Calculated properties

HISS+SOC run on intermetallic Mg₂RhAl₃ (space group P6₃/mmc, No. 194) finished: theoretical bandgap = 0.00 eV
HSE run on alpha-V2O5 (space group Pmmn), -3% biaxial strain in the (100) plane finished: theoretical bandgap = 3.24 eV; vs experiment: unstrained V2O5 (Pmmn): band gap = 2.1 eV
AM05 run on lithium oxide (LiO) (space group P6̄2m, No. 189), at a pressure of 3 GPa finished: theoretical bandgap = 1.80 eV; vs experiment: LiO (P63/mmc) at ambient pressure: optical gap = 3.0 eV (powder, 295 K, UV/Vis diffuse reflectance)
LDA run on intermetallic BaCaNi (space group P2₁/m, No. 11) finished: theoretical bandgap = 0.00 eV
HSE run on Bi2O2Te (space group I4/mmm), +1.6% biaxial strain in the (001) plane finished: theoretical bandgap = 0.19 eV
HSE run on MgHgZn2S4 (space group R3m), +1.2% biaxial strain in the (0001) plane finished: theoretical bandgap = 1.94 eV
HSE run on Ca₃Cl₃Sb (space group Pm3̄m, No. 221) finished: theoretical bandgap = 2.75 eV
HSE run on Bi₂ClInSe₂Te₂ (space group Cm, No. 8) finished: theoretical bandgap = 0.99 eV
r2SCAN-L run on ordered Sn₂Se₁.₅S₁.₅ (space group P2/m, No. 10) finished: theoretical bandgap = 0.00 eV
HSEsol run on Cd₃MgSeTe₃ (space group P3m1, No. 156), under uniaxial strain of +1.5% in the [112̄0] direction finished: theoretical bandgap = 1.32 eV
HSE run on intermetallic ScCd₂ (space group P6/mmm, No. 191), cell parameters taken from YCd₂ finished: theoretical bandgap = 0.00 eV
mTASK run on rock-salt IRb (space group Fm3̄m, No. 225) finished: theoretical bandgap = 8.14 eV; vs experiment: band gap = 6.1 eV (rocksalt)
optB88-vdW run on PdS₂SeSn (space group C2/m, No. 12) finished: theoretical bandgap = 0.77 eV
HSE run on NaAgCdSnS4 (space group I-4), on the lattice of NaAgZnSnS4 finished: theoretical bandgap = 2.16 eV
r2SCANh run on francium thallium niobium sulfide (FrTl₂NbS₄) (space group I4̄2m, No. 121), under uniaxial strain of +1.6% in the [110] direction finished: theoretical bandgap = 3.40 eV
HSE run on ZrHf2Mo (space group P4/mmm) finished: theoretical bandgap = 0.00 eV